compound & space group & case & experiment & functional & remark & result \\
\hline
Zr4WCr & P4/mmm & on the lattice of Ta4WCr & - & LAK & doubtful & total magnetic moment per atom 0.16 Bohr magnetons per atom \\
CdZn$_{3}$Be$_{2}$Se$_{3}$STe$_{2}$ & #1 & - & - & r2SCAN & - & direction-averaged optical dielectric constant 6.561; directionally averaged long-wavelength refractive index 2.561 \\
silver gold germanide (Ag$_{4}$Au$_{4}$Ge) & #139 & - & - & BLYP & doubtful & average DOS within approximately ±0.2 eV of the Fermi level 0.251 states/eV per atom \\
4Hb-TaS$_{2}$ & - & (0001) in-plane biaxial strain of -0.5% & unstrained TaS2 (2H, P63/mmc): highest zone-centre phonon 404 cm⁻¹ (single crystal, 300 K, Raman spectroscopy) & rVV10 & without LO-TO splitting & highest-frequency Γ mode without LO–TO splitting 379 cm-1 \\
VIr$_{3}$ intermetallic & #221 & at 3 GPa & - & r2SCAN & - & lowest zone-center optical phonon frequency (negative if imaginary) 122.9 cm-1 \\
platinum zinc silicide (PtZnSi) & #129 & - & - & r2SCAN & - & electron-phonon resistivity at 300 K 18.4 μΩ·cm \\
Nb$_{3}$W$_{5}$ intermetallic & #119 & - & - & r2SCAN & - & ab-plane electron-phonon resistivity at room temperature 4.536 μΩ·cm; ρ$_{ph}$(300 K) along c 6.187 μΩ·cm; total EPC strength λ 0.220; mean free path l$_{e}$ of conduction electrons at room temperature 19.17 nm \\
ZrHf$_{2}$Se$_{2}$Te$_{4}$ & #156 & -0.8% uniaxial strain parallel to [11$\bar{2}$0] & - & r2SCAN & - & average DOS within approximately ±0.2 eV of the Fermi level 0.156 states/eV per atom \\
tantalum titanium carbide (Ta$_{3}$TiC$_{2}$) & #164 & - & - & MACE-MPA-0 (machine-learned potential) & - & θ$_{D}$ from elastic constants 400.5 K \\
B$_{2}$NP & #156 & (10$\bar{1}$0) in-plane biaxial strain of +3% & - & HSEsol & - & V/N 9.0 Å³/atom \\
Sn3S2Se4 & P-3m1 & +1.5% biaxial strain in the (0001) plane & - & rVV10 & doubtful: it relaxed to a cell whose proportions differ from the given one's by over 8%; without LO-TO splitting & highest-frequency Γ mode without LO–TO splitting 283 cm-1 \\
4H-SiC & #186 & +2.4% axial strain along [11$\bar{2}$0] at fixed cross-section & unstrained SiC (3C, F-43m): smallest direct gap 6.0 eV (298 K) & ωB97X & - & calculated minimum direct band gap 9.525 eV \\